PET-MAD-S 1.6+D3(BJ) (machine-learned potential) predicts that BiSbTe3 (R3m) has a volume of 33.9 Å³ per atom.
GGA-PBE predicts that tetragonal WIrO4(100) (P-421m, no. 113) (6.9 Å film) has a surface energy of 1.16 J/m².
GGA-PBE gives Cr substituting for vanadium in tetragonal V2CoNiSi2 (P-4m2, no. 115) (1 in 8) a lattice constant a of 3.853 Å, a lattice constant c of 5.455 Å, a mean distance from the doped site to its 10 nearest neighbours of 2.597 Å and a change in volume per atom of 0.223 %.
GGA-PBE predicts that tetragonal BNbO4(110) (I41/amd, no. 141) (4.4 Å film) has an electron affinity of 5.34 eV.
GGA-PBE predicts that the (111) surface of vacancy-ordered double perovskite Rb2WCl6 (Fm-3m) (17.0 Å film) has a work function of 3.75 eV.
GGA-PBEsol gives a 2D form of CrNbSe3S a mean distance to the nearest neighbour of 2.421 Å, a height between the outermost atoms of 3.300 Å, a lattice constant a of 3.379 Å, a lattice constant b of 5.736 Å, a mean distance from Se to its 3 nearest neighbours of 2.535 Å and a mean distance from S to its 3 nearest neighbours of 2.363 Å.
PBE+D3(BJ) predicts that ε-InSe has a lattice constant a of 4.037 Å, a lattice constant c of 16.62 Å, a density of 5.487 g/cm³, a mean distance to the nearest neighbour of 2.662 Å and a mean spacing of the layers of 8.309 Å. In experiments on it, a = 4.005, c = 16.64 Å (X-ray diffraction). In experiments on InSe (rhombohedral, R3m), the density is 5.53 g/cm³.
r²SCAN gives O substituting for N (site 3 of 3) in hexagonal HfNb5N6 (P-6m2, no. 187) (16.7% O) a lattice constant a of 2.982 Å, a lattice constant c of 16.92 Å, a mean distance from the doped site to its 6 nearest neighbours of 2.288 Å and a change in volume per atom of 0.699 %.
SevenNet-0 (machine-learned potential) gives monoclinic Cd4SnSiO8 (C2/m, no. 12) a shear modulus (Hill average) of 38.58 GPa, a Young's modulus (Hill average) of 105.3 GPa, a highest zone-centre vibration of the computed cell of 649.9 cm⁻¹, an energy of mixing from Cd2SnO4 and Cd2SiO4 in the Imma structure of 15.72 meV/atom, a Poisson's ratio (Hill average) of 0.364 and a longitudinal speed of sound in a polycrystal of 5.336 km/s.
HSE predicts that rocksalt KH(001) (11.2 Å film) has an ionization energy of 4.57 eV.
HSEsol predicts that a neutral Hg vacancy defect in rhombohedral CdHgSSe (R3m, no. 160) (28-atom cell) has a calculated widest gap near the Fermi level of 0.736 eV, a calculated gap between filled and empty levels of 0.061 eV, a net spin moment of the cell of 2 μB and a largest spin moment on one atom of 0.116 μB.
PBE+D3(BJ) gives Pb substituting for Bi (site 3 of 3) in nevskite (BiSe) (5.56% Pb) (remark: doubtful: the moment doesn't fit the electron count, so bands are partly filled on this k-mesh) a net spin moment of the cell of 0.503 μB and a largest spin moment on one atom of 0.035 μB.